Computed values

Q: What does PET-OMat-S (machine-learned potential) give for ordered BeIr₂Ga₀.₅Al₀.₅ (space group R-3m) (+0.8% (0001) biaxial strain)?
A: The volume is 12.7 Å³ per atom.

Q: What does GGA-PBE give for Mo₂Co (space group Fm-3m)?
A: The volume is 15.7 Å³ per atom.

Q: What does r2SCAN meta-GGA give for SnGeTe2 (space group R-3m) (+0.8% biaxial strain in the (0001) plane)?
A: The volume is 29.7 Å³ per atom.

Q: What does GFN1-xTB (tight binding) give for SbB₇N₈ (space group Cm)?
A: The volume is 11.0 Å³ per atom.

Q: What does PET-OMAD-S (machine-learned potential) give for dyscrasite (Ag₃Sb) (space group Pmm2) (+1% (001) biaxial strain)?
A: The volume is 19.0 Å³ per atom.
Experimentally, unstrained Ag3Sb (Pmm2) has a volume of 18.69 Å³/atom (diffraction).

Q: What does EAM (force field) give for WMoNi₃Al₇ (space group P312) (remark: doubtful: it relaxed to a cell whose proportions differ from the given one's by over 8%)?
A: The volume is 15.2 Å³ per atom.

Q: What does DFT-LDA give for PtPdSi (space group F-43m) (uniaxial [001] strain of -3%)?
A: The volume is 14.8 Å³ per atom.

Q: What does rev-vdW-DF2 give for PbSnO3 (space group P4mm)?
A: The volume is 14.0 Å³ per atom.
In experiments on PbSnO3 (Fd-3m), the volume is 15.39 Å³/atom (diffraction).

Task: estimate the GGA-PBEsol result for ordered Zn₀.₅Cd₀.₅Fe₂O₄ (space group F-43m) (remark: not the ground state).
Answer: volume 11.0 Å³ per atom

Q: What does DFT-LDA give for Sn₃PbSe₂Te₂ (space group I4/mmm) (-1.5% (001) biaxial strain)?
A: The volume is 27.5 Å³ per atom.

Q: What does GGA-PBE give for ScGaSnO₅ (space group P2/m)?
A: The volume is 13.0 Å³ per atom.

Q: What does GGA-PBEsol give for In3GaAl2N6 (space group Cm)?
A: The volume is 13.0 Å³ per atom.